Computed values

Formula; Symmetry; Case; experiment; Theory; Remark; Result
BaSrZnWO6; F-43m; neutral Ba vacancy, 40-atom cell; -; TM; -; "M_tot per cell 1.998 μB; largest local magnetic moment (spin contribution) 0.096 μB"
BaAu2InSn; I-4m2; -; -; TM; -; density of states N(E) averaged over approximately EF ± 0.2 eV 0.481 states/eV per atom
(11-20)-oriented Ti2Ni3Si4 surface; P-3m1, No. 164; 5.7 Å thick layer; -; r²SCAN; -; "average nearest-neighbor distance 2.305 Å; film thickness t from the outermost nuclear positions 4.061 Å; shortest nearest-neighbor distance 2.264 Å"
Pb5SnS5Se; P3m1, No. 156; -; -; HSE06; -; "calculated widest band gap in the vicinity of the Fermi level 0.644 eV; calculated HOMO-LUMO gap 0.644 eV"
HgAl2S4; I-4; Ge substituting for Al (site 2 of 2), 1 in 16; -; PBEsol+D3(BJ); -; "calculated widest band gap in the vicinity of the Fermi level 1.825 eV; calculated HOMO-LUMO gap 0.080 eV"
(100)-oriented Ni5O8 surface; C2/m, No. 12; 4.5 Å thick layer; -; vdW-DF2; not the ground state; magnetic moment 0.30 μB per atom
(11-20)-oriented Ru2Ni2Cu3 surface; R3m, No. 160; 5.1 Å thick layer; -; r²SCAN; doubtful: the cells may be in different spin or electronic states, so their differences needn't come from the stated change; work function 4.43 eV
LuCu2O4; I41/a, No. 88; -; -; SevenNet-l3i5 (machine-learned potential); -; heat of formation -1.70 eV atom⁻¹
Zr2Sc4CoBi2; Amm2, No. 38; -; -; MACE-MPA-0 (machine-learned potential); -; V/N 22.3 Å^3/atom
CoI3; C2/m; neutral H interstitial, 32-atom cell, I-rich; -; r²SCAN+rVV10; -; formation energy 0.86 eV
CaLa2CoBi; P4/mmm; neutral Bi interstitial, 30-atom cell, from the pure elements; -; MACE-MPA-0 (machine-learned potential); -; formation energy 1.34 eV
KBaHgSb; F-43m, No. 216; -; -; r²SCAN; -; electron effective mass m* 0.22 m0
Sc4Pt2Ag; R-3m; (10-11) surface, 7.9 Å film; -; r²SCAN; -; calculated Eg 0.00 eV
Al2Te3 (aluminium telluride); Cc, No. 9; (010) facet, 19.0 Å thick layer; -; SevenNet-l3i5 (machine-learned potential); -; surface energy σ 0.22 J m⁻²
Ag2In; P-6m2, No. 187; substitutional Zn impurity at the In site (site 1 of 3), 1-in-16 replacement; -; r²SCAN; doubtful; density of states N(E) averaged over approximately EF ± 0.4 eV 0.244 states/eV per atom
In5AlPSb5; P1; neutral Sb vacancy (site 2 of 5), 36-atom cell, from the pure elements; -; LDA; doubtful: it includes the strain energy of another functional's geometry; formation energy 2.97 eV
Ti4Pt4GeSi3; I-42m, No. 121; neutral Cu interstitial, relative to the pure elements, supercell of 24 atoms; -; MACE-MPA-0 (machine-learned potential); -; formation energy 0.90 eV
MoFe2Pt3; P4/mmm, No. 123; -; -; r²SCAN-L; -; magnetic moment 1.13 μB per atom
(10-10)-oriented ScTiSnN surface; P63mc, No. 186; 13.7 Å thick layer; -; MACE-MPA-0 (machine-learned potential); -; surface energy σ 1.56 J m⁻²
ScGeTe; P4/nmm; (100) surface, 13.4 Å film; -; AM05; doubtful: it includes the strain energy of another functional's geometry; surface energy σ 1.05 J m⁻²
MgCN2 (magnesium cyanamide); I-42d, No. 122; (110) facet, 9.5 Å thick layer; -; CHGNet 0.3.0 (machine-learned potential); doubtful: the cells may differ in a second way, such as a distortion that only some of them made, so their differences needn't come from the stated change; surface energy σ 0.29 J m⁻²
Zr3Pd4P2As2; I-42m, No. 121; -; -; HSE06; -; "mass density 7.082 g/cm^3; average nearest-neighbor distance 2.572 Å; cell parameter a 5.983 Å; c lattice constant 11.94 Å; average bond length from P to its 4 closest atoms 2.571 Å"
wolframite-type scandium tantalate; P2/c, No. 13; substitutional Ni impurity at the Sc site, 1-in-8 replacement; -; HSE06; -; "cell parameter a 4.772 Å; unit-cell edge length b 5.673 Å; c lattice constant 5.093 Å; mean dopant-site bond length (CN = 6) 2.023 Å; atomic volume change ΔΩ/Ω0 -1.117 %"
Ruddlesden–Popper Sr3Ti2O7; I4/mmm, No. 139; substitutional Mn impurity at the Ti site, 1-in-8 replacement; undoped Sr3Ti2O7 (I4/mmm): band gap 3.44 eV (powder, 295 K, diffuse reflectance); DD-r²SCANH; -; "calculated widest band gap in the vicinity of the Fermi level 3.595 eV; calculated HOMO-LUMO gap 3.595 eV; M_tot per cell 3 μB; largest local magnetic moment (spin contribution) 2.753 μB"
(001)-oriented Ti6AuGa5 surface; Immm, No. 71; 5.9 Å thick layer; -; r²SCAN+SOC; -; density of states N(E) averaged over approximately EF ± 0.2 eV 1.113 states/eV per atom
1T-palladium ditelluride; -; substitutional Ir impurity at the Pd site, 25% Ir doping; -; HSE06; -; density of states N(E) averaged over approximately EF ± 0.4 eV 0.298 states/eV per atom
LiTiIrSn; F-43m, No. 216; -; -; r²SCAN; -; V/N 15.5 Å^3/atom
(010)-oriented In2Al3P4Sb surface; Cm, No. 8; 4.1 Å thick layer; -; GGA-PBEsol; -; surface energy σ 0.60 J m⁻²
Ti6C5O; C2/m, No. 12; neutral vacancy on the C sublattice (site 3 of 3), simulation box of 36 atoms; -; r²SCAN; -; "average outward movement of the atoms coordinating the defect site 0.100 Å; greatest distance moved by any host atom 0.112 Å"
BaSr5Sn2Te8; Amm2, No. 38; -; -; GGA-PBEsol; -; heat of formation -1.35 eV atom⁻¹
SrAu2Cu; R-3m; -; -; PET-OMat-S (machine-learned potential); -; heat of formation -0.48 eV atom⁻¹
ZnInSn; F-43m; (110) surface, 4.6 Å film; -; HSE06; doubtful: it includes the strain energy of another functional's geometry; surface energy σ 0.48 J m⁻²